Simulation summary

Q: What does GGA-PBEsol give for CuRh4Ti5 (P4/mmm)?
A: The lowest optical phonon frequency at Γ (imaginary shown as negative) is 58.28 cm^-1.

Task: estimate the HSE result for nickel monogermanide (NiGe) (P4/nmm, no. 129) (on the lattice of NiSi).
Answer: density of states N(E) averaged over approximately EF ± 0.2 eV 0.206 states/eV per atom and average Fermi velocity 8.510 10⁵ m/s

Task: estimate the rigid-ion Morse (force field) result for Mg4 O8 Si1 Ti1 (F-43m, no. 216).
Answer: GH 81.14 GPa, aggregate Young's modulus Y (VRH) 209.1 GPa, highest Γ-point phonon frequency of the simulation cell 863.4 cm^-1, energy of mixing ΔE_mix (reference states: Mg2SiO4 and Mg2TiO4, both in space group Fd-3m) 12.39 meV/atom, isotropic Poisson ratio (VRH) 0.288 and polycrystalline longitudinal sound velocity 8.861 km/s

Task: estimate the r²SCAN result for cubic antiperovskite Li3OI.
Answer: hole conductivity effective mass (directional harmonic mean) 0.964 m0

Q: What does TPSS give for Ba1 I1 Se1 (Immm, no. 71)?
A: The me* is 0.92 m0.

Task: estimate the HISS result for HfV3P2 (I4mm) (+0.75% biaxial strain in the (110) plane).
Answer: density of states N(E) averaged over approximately EF ± 0.2 eV 0.418 states/eV per atom, strain energy per atom 2.517 meV/atom and ⟨σ∥⟩ (tension positive) 3.804 GPa

Task: estimate the PET-OMat-S (machine-learned potential) result for B1 Cu1 Hg2 S4 (I-4, no. 82) (-0.75% uniaxial strain along [100]).
Answer: lowest optical phonon frequency at Γ (imaginary shown as negative) 36.64 cm^-1

Task: estimate the AM05 result for silver iron oxide (AgFeO2) (I-42d, no. 122).
Answer: calculated Eg^dir 0.708 eV
Measurements on AgFeO2 (3-layer polytype, R-3m) find an optical gap of 1.82 eV (powder, diffuse reflectance).

Task: estimate the MS-B86bl result for Al4 Au1 In1 Y1 (P4/mmm, no. 123).
Answer: average volume per atom 20.0 Å^3/atom

Task: estimate the PET-OMat-S (machine-learned potential) result for As4 Be1 Cu1 Ge2 (I-42m, no. 121).
Answer: compression modulus 66 GPa

Task: estimate the GGA-PBEsol result for Be1 Mg3 O1 P2 (P4/mmm, no. 123).
Answer: average volume per atom 16.9 Å^3/atom

Q: What does BLYP give for Ge2 Pb2 Si1 (Cm, no. 8) (remark: doubtful: it includes the strain energy of another functional's geometry)?
A: The E_f is 0.25 eV per atom.